Simulation summary

formula & symmetry & system & method & result & expt. \\
\hline
AgGaSeTe & Cm & - & rev-vdW-DF2 & mass per unit volume 6.916 g/cc; average nearest-neighbor distance 2.680 Å; length of lattice vector a 11.92 Å; b-axis lattice constant 3.963 Å; length of lattice vector c 4.114 Å; angle β between the conventional lattice vectors a and c 108.4 degrees & - \\
Cs$_4$SnS$_4$ & P$\bar{4}$3m & under biaxial strain of +1.2% in the (001) plane & DFT-PBEsol & mass per unit volume 3.830 g/cc; average nearest-neighbor distance 2.893 Å; shortest Cs–neighbor distance in the first coordination shell 3.489 Å; maximum first-shell bond length around cesium 3.690 Å; strain along the (001) plane normal -0.749 % & - \\
LaPd$_2$P$_2$ & I4/mmm & - & DFT-PBE & mass per unit volume 7.719 g/cc; average nearest-neighbor distance 2.552 Å; length of lattice vector a 4.219 Å; length of lattice vector c 9.998 Å; mean La-site bond distance (CN = 16) 3.232 Å & a = 4.188, c = 9.857 Å \\
lead(II) sulfide & P6$_3$/mmc & wurtzite starting geometry & r2SCAN+rVV10 & mass per unit volume 6.213 g/cc; average nearest-neighbor distance 2.871 Å; length of lattice vector a 4.973 Å; length of lattice vector c 5.972 Å; min. NN distance for Pb 2.871 Å & PbS (cubic, Fm-3m): density = 7.5973 g/cm³ \\